Calculated properties

Within HSE06, N4SrWZn2 (space group No. 121) is found to have a theoretical least direct gap of 3.20 eV, a theoretical band gap with spin-orbit coupling of 2.92 eV and a theoretical least direct gap with spin-orbit coupling of 3.19 eV.

AgNd3Se7Si (space group No. 173) was studied in HSE06 (remark: 4f levels left out), where its theoretical least direct gap equals 2.38 eV.

Within HSE06, Cl8MnPb2Tl (space group No. 10) is found to have a theoretical least direct gap of 0.89 eV and a theoretical band gap with spin-orbit coupling of 0.57 eV.

Within HSE06, Sr2CoCmO6 (space group P-1) is found to have a theoretical least direct gap of 1.35 eV.

Ce2NaRb3Te6 (space group No. 12) was studied in HSE06, where its theoretical least direct gap equals 1.45 eV, its theoretical band gap with spin-orbit coupling equals 1.14 eV and its theoretical least direct gap with spin-orbit coupling equals 1.14 eV.

Cl6KRbV (space group No. 5) was studied in r2SCAN+U+rVV10, where its theoretical least direct gap equals 1.12 eV.

Within HSE06, H6K2O6Zr (space group No. 148) is found to have a theoretical least direct gap of 7.15 eV and a theoretical band gap with spin-orbit coupling of 7.05 eV.

Within GW (G₀W₀@r2SCAN), CaO12Pd3Ti4 (space group No. 204) is found to have a theoretical least direct gap of 1.83 eV, a quasiparticle weight at valence top of 0.69, a quasiparticle weight at conduction bottom of 0.71, a theoretical band gap with spin-orbit coupling of 1.82 eV and a theoretical least direct gap with spin-orbit coupling of 1.82 eV.

Within HSE06, InCrF6 (space group C2/m) is found to have a theoretical least direct gap of 5.28 eV.

Within HSE06, Ca2TaVO6 (space group P21/c) is found to have a theoretical least direct gap of 2.70 eV and a theoretical band gap with spin-orbit coupling of 2.59 eV.

Within HSE06, CsRbSb2Zn2 (space group No. 164) is found to have a theoretical least direct gap of 1.25 eV, a theoretical band gap with spin-orbit coupling of 1.02 eV and a theoretical least direct gap with spin-orbit coupling of 1.03 eV.

Within HSE06, As3Ge2Sn (space group No. 12) is found to have a theoretical least direct gap of 0.52 eV, a theoretical band gap with spin-orbit coupling of 0.51 eV and a theoretical least direct gap with spin-orbit coupling of 0.51 eV.

C7H17NaO10 (space group No. 4) was studied in HSE06, where its theoretical least direct gap equals 6.53 eV and its theoretical band gap with spin-orbit coupling equals 6.53 eV.

Within HSE06, Br2CdCsF (space group No. 123) is found to have a theoretical least direct gap of 3.34 eV and a theoretical band gap with spin-orbit coupling of 2.80 eV.

Within r2SCAN+U, Sr2Fe2O5 (space group Fmmm) is found to have a theoretical least direct gap of 2.27 eV. In the lab, Sr2Fe2O5 (Ima2) shows a band gap of 2.0 eV (film, optical transmission edge).

NpS2 (space group No. 225) was studied in HSE06, where its theoretical least direct gap equals 2.39 eV.